First-principles data

## rhombohedral BiFeO3 (space group R3c), -2% biaxial strain in the (0001) plane
PBEsol0 results
calculated smallest direct gap: 4.391 eV
largest spin moment on one atom: 4.024 μB
energy relative to the unstrained cell: 10.83 meV/atom
mean in-plane stress, positive in tension: -7.283 GPa
lab value: unstrained BiFeO3 (R3c): ordered moment 3.75 μB (for Fe)

## NaAgZnSiTe4 (space group I-4)
HSE06 results
remark: doubtful
hole mass (harmonic mean over directions): 0.334 m_e

## BaCuNiGa (space group R3m), keeping the BaIrNiGa lattice
r2SCAN results
density of states within about 0.2 eV of the Fermi level: 0.690 states/eV per atom
mean Fermi velocity: 4.215 10⁵ m/s
Drude plasma energy (mean over directions): 4.372 eV
Drude plasma energy (in the basal plane): 5.022 eV
Drude plasma energy (along c): 2.624 eV
resistivity times mean free path, ρλ (mean over directions): 13.18 10⁻¹⁶ Ω m²

## CdV2Te4 (space group C2/m)
r2SCAN+rVV10 results
density of states within about 0.2 eV of the Fermi level: 0.165 states/eV per atom
spin polarisation near the Fermi level: 70.46 %
largest spin moment on one atom: 2.207 μB

## Ti3Nb3C4Si2 (space group P3m1)
LDA results
remark: doubtful: it includes the strain energy of another functional's geometry
formation energy: -0.8 eV/atom

## BaAg2Br8 (space group I422)
optB88-vdW results
volume: 33 Å³/atom

## CdHfF6 (space group Fm-3m)
DD-r2SCANH results
calculated smallest direct gap: 12.15 eV

## Ca2PtAu (space group P4/mmm)
HISS results
volume: 23 Å³/atom

## NaSnH (space group P21/m)
PBEsol+SOC results
volume: 21 Å³/atom

## Ba2Zn4Al2SiGe (space group Amm2)
LDA results
density of states within about 0.2 eV of the Fermi level: 0.364 states/eV per atom

## AlB2-type CaSi2
r2SCAN results
density of states within about 0.2 eV of the Fermi level: 0.490 states/eV per atom
mean Fermi velocity: 6.979 10⁵ m/s

## Sr2AuAs (space group R3m)
PBEsol results
shear modulus (Hill average): 15.15 GPa
Young's modulus (Hill average): 39.33 GPa
energy relative to the Fm-3m structure: 133.3 meV/atom
Poisson's ratio (Hill average): 0.298
longitudinal speed of sound in a polycrystal: 3.002 km/s

## Pt3Pd3Ag3In2Ga (space group Cmm2)
PBEsol results
volume: 16 Å³/atom

## TiAgAl6 (space group P4/mmm)
HISS results
lowest optical phonon at the zone centre (negative if imaginary): 40.41 cm⁻¹

## Ti4TaCo3 (space group P4/mmm), +1.6% strain applied along the [110] axis
PET-OMat-S (machine-learned potential) results
volume: 14 Å³/atom

## rhombohedral BN
sX-LDA results
calculated band gap: 5.0 eV
lab value: optical gap 5.95 eV (3-layer polytype, 8 K, micro-photoluminescence)